Computed values

[SCAN] CsCl-type MgAu: volume = 17 Å³ per atom; vs observed: volume 17.31 Å³/atom (diffraction)
[PET-OMat-S (machine-learned potential)] In3PAs2 (Imm2): volume = 29 Å³ per atom